Computed values

trigonal Mg2HgZn3Te6 (No. 156) / PBEsol (remark: doubtful) / mean electronic relative permittivity: 8.652 / mean lattice thermal conductivity at 300 K: 2.644 W/(m K) / lattice thermal conductivity across the c axis at 300 K: 3.274 W/(m K) / lattice thermal conductivity along the c axis at 300 K: 1.383 W/(m K) / mean lattice thermal conductivity at 300 K with a single isotope of each element: 2.699 W/(m K) / long-wavelength refractive index (mean over directions): 2.942
orthorhombic TaW3Mo4 (No. 47), (100) plane strained biaxially by -0.75% / r2SCAN / density of states within about 0.2 eV of the Fermi level: 0.477 states/eV per atom / mean in-plane stress, positive in tension: -4.475 GPa
cubic CoRu7 (No. 225) / SOGGA / density of states within about 0.2 eV of the Fermi level: 0.971 states/eV per atom / shear modulus (Hill average): 220.8 GPa / Young's modulus (Hill average): 546.0 GPa / elastic constant C11: 555.1 GPa / elastic constant C12: 240.4 GPa / elastic constant C44: 277.1 GPa
monoclinic GeS2 (No. 14), with the lattice vectors of SiS2 / LDA (remark: without LO-TO splitting) / top optical phonon: 428 cm-1
monoclinic MgCdSe2 (No. 7) / r2SCAN / volume: 26.4 Å³/atom
tetragonal Ti4Fe (No. 87), 6 GPa / EAM (force field) (remark: without LO-TO splitting) / top optical phonon: 331 cm-1
monoclinic Ca2La4CoNi3 (No. 8), (001) plane strained biaxially by -1% / r2SCAN+SOC / density of states within about 0.2 eV of the Fermi level: 0.795 states/eV per atom / energy relative to the unstrained cell: 1.462 meV/atom / mean in-plane stress, positive in tension: -0.821 GPa
orthorhombic Sb4Se3 (No. 62), 1 GPa / r2SCAN+D3(BJ) / volume: 30.5 Å³/atom
tetragonal Ba4GeS5 (No. 79) / vdW-DF-cx / volume: 30.5 Å³/atom
ScAuO2 (R-3m) / HSE06 / calculated smallest direct gap: 3.029 eV
cubic SrCaAuSb (No. 216), uniaxial strain ∥ [100]: +0.75% / DD-r2SCANH / calculated band gap: 0.82 eV
orthorhombic Ba2HfTiRh2Sb4 (No. 21) / PBEsol / volume: 25.6 Å³/atom
cubic AgSn2 (No. 225), (111) plane strained biaxially by -1.6% / r2SCAN+SOC (remark: doubtful) / mean Fermi velocity: 10.77 10⁵ m/s / energy relative to the unstrained cell: -3.384 meV/atom
orthorhombic Al2Te5 (No. 36) / rVV10 / lowest optical phonon at the zone centre (negative if imaginary): 19.11 cm⁻¹
scheelite-type YVO4, (100) plane strained biaxially by -2% / rev-vdW-DF2 / volume: 11.6 Å³/atom; vs expt.: unstrained YVO4 (I41/amd): volume = 13.28 Å³/atom (diffraction)
tetragonal CrRh (No. 123) / HSE06 / volume: 12.4 Å³/atom
orthorhombic CsRbS2 (No. 26) / PBEsol / mean electron mass: 0.97 m_e
Li2Cu3Ni3 (Fmmm) / TM / energy of formation: 0.07 eV/atom
TaNb2Mo3 (Amm2) / HSE12s / calculated band gap: 0.00 eV
tetragonal Na2Fe2OSe2 (No. 139) / LDA / net moment: 1.07 μB/atom
tetragonal BaScF5 (No. 123), with the lattice vectors of BaYF5 / PBEsol (remark: doubtful: two programs disagree under PBEsol) / lowest optical phonon at the zone centre (negative if imaginary): -139.2 cm⁻¹
cubic CsLiSO4 (No. 216) / HSE06 / lattice constant a: 7.809 Å / density: 3.291 g/cm³ / mean distance to the nearest neighbour: 1.790 Å
TaRh2Ru (P4/mmm), on the lattice of TaRh2Ni / r2SCAN / resistivity times mean free path, ρλ (in the basal plane): 7.509 10⁻¹⁶ Ω m² / resistivity times mean free path, ρλ (along c): 6.084 10⁻¹⁶ Ω m²
cubic VMnGa2 (No. 216) / PBEsol+DMFT / largest lasting moment of a d shell in the paramagnet: 0.318 μB / largest instantaneous moment of a d shell: 2.088 μB / mass enhancement of the quasiparticles: 1.351